{"formula": "H6 Os1 Th1", "sg": "R-3m, #166", "case": "at 6 GPa", "xc": "PBEsol", "ε_s": 34.9}
{"formula": "KScSe2", "sg": "R-3m", "case": "on the lattice of KScS2", "xc": "PBEsol", "ε_s": 13.4}
{"formula": "ordered Mg₀.₅Cd₀.₅GeP₂", "sg": "I-4, #82", "xc": "PBEsol", "ε_s": 13.3}
{"formula": "InS", "sg": "Pnnm", "case": "-0.5% biaxial strain in the (100) plane", "xc": "PBEsol", "ε_s": 18.0}
{"formula": "Bi1 Cu1 O8 W2", "sg": "P1, #1", "case": "+0.5% (001) biaxial strain", "xc": "r²SCAN", "ε_s": 44.0}
{"formula": "O4 Sr1 Y2", "sg": "Fd-3m, #227", "experiment": "O4 Sr1 Y2 (Pnma): static permittivity = 15.4 (polycrystal, microwave measurement at 11 GHz)", "xc": "PBEsol", "ε_s": 13.8}
{"formula": "Ca1 F6 Mg1 Rb2", "sg": "Fm-3m, #225", "xc": "r²SCAN", "ε_s": 6.9}
{"formula": "Al2 B3 Ga2 P7", "sg": "I-4m2, #119", "xc": "PBEsol", "remark": "doubtful", "ε_s": 11.7}
{"formula": "Al2 Na2 Po3 Te1", "sg": "Fmm2, #42", "xc": "r²SCAN", "ε_s": 20.2}
{"formula": "In6 O12 W1", "sg": "R-3, #148", "case": "under uniaxial strain of -2.4% in the [0001] direction", "xc": "PBEsol", "ε_s": 41.0}
{"formula": "Ca2 Pt1 Se1", "sg": "P4/mmm, #123", "xc": "PBEsol", "remark": "doubtful", "ε_s": 21.4}
{"formula": "ordered Sc₀.₆Ga₀.₂Al₀.₂N", "sg": "R3m, #160", "case": "under uniaxial strain of +3% in the [0001] direction", "xc": "PBEsol", "ε_s": 12.4}
{"formula": "ordered AlP₀.₄As₀.₆", "sg": "I-4m2, #119", "case": "-1% (110) biaxial strain", "xc": "r²SCAN", "ε_s": 9.9}
{"formula": "Ca1 F6 Pb1", "sg": "Fm-3m, #225", "case": "at 4 GPa", "xc": "PBEsol", "ε_s": 5.9}
{"formula": "TiO₂(B)", "sg": "C2/m, #12", "case": "under uniaxial strain of +0.5% in the [010] direction", "experiment": "unstrained TiO2 (rutile, P42/mnm): static permittivity = 85 (microwave substrate)", "xc": "PBEsol", "ε_s": 32.7}
{"formula": "Br1 Cd2 Cl1 F4 K2", "sg": "I4mm, #107", "xc": "r2SCAN+D4", "ε_s": 5.3}
{"formula": "ordered BeZn₀.₅Cd₀.₅Se₂", "sg": "Pc, #7", "xc": "r²SCAN", "ε_s": 9.0}
{"formula": "Na1 O1", "sg": "Cmce, #64", "xc": "PBEsol", "ε_s": 5.6}
{"formula": "CsK4H5", "sg": "C2/m", "case": "-1.5% biaxial strain in the (001) plane", "xc": "r²SCAN", "ε_s": 8.3}
{"formula": "ordered CdS₀.₇₅Te₀.₁₂₅Se₀.₁₂₅", "sg": "Pm, #6", "xc": "PBEsol", "remark": "doubtful", "ε_s": 10.3}
{"formula": "ZnInAlO4", "sg": "Imma", "xc": "PBEsol", "ε_s": 11.2}
{"formula": "As4 Ca3 Ga2", "sg": "C2/c, #15", "case": "using the Ca₃Ga₂P₄ cell parameters", "xc": "r²SCAN", "remark": "doubtful", "ε_s": 17.3}
{"formula": "K2Cd2SnTe4", "sg": "C2/m", "xc": "PBEsol", "ε_s": 24.9}
{"formula": "Al4 Ca1 O7", "sg": "C2/c, #15", "experiment": "static permittivity = 8.45 (powder, microwave dielectric measurement)", "xc": "r²SCAN", "ε_s": 8.7}
{"formula": "Ba2 Ca1 O6 W1", "sg": "C2/m, #12", "xc": "PBEsol", "ε_s": 27.9}
{"formula": "Ga3Al3P4As2", "sg": "Pmm2", "xc": "PBEsol", "remark": "doubtful", "ε_s": 12.1}
{"formula": "Bi2 Ca4 O1", "sg": "I4/mmm, #139", "case": "sheared by +4.5% between the [100] and [001] axes", "xc": "r2SCAN+D3(BJ)-ATM", "ε_s": 26.1}
{"formula": "ordered Na₀.₅Li₀.₅BeAs", "sg": "P-3m1, #164", "xc": "AM05", "ε_s": 15.7}
{"formula": "ordered BeCdS₀.₅Te₁.₅", "sg": "P-4m2, #115", "xc": "PBEsol", "remark": "doubtful", "ε_s": 13.2}
{"formula": "Al1 Sb1", "sg": "F-43m, #216", "case": "+1.5% (110) biaxial strain", "experiment": "unstrained Al1 Sb1 (zincblende, F-43m): static permittivity = 11", "xc": "PBEsol", "remark": "doubtful", "ε_s": 13.7}
{"formula": "Rb2Li2PbO4", "sg": "C2/m", "xc": "PBEsol", "ε_s": 12.1}
{"formula": "Hg2 In1 Rb1 Se4", "sg": "I222, #23", "xc": "PBEsol", "ε_s": 10.1}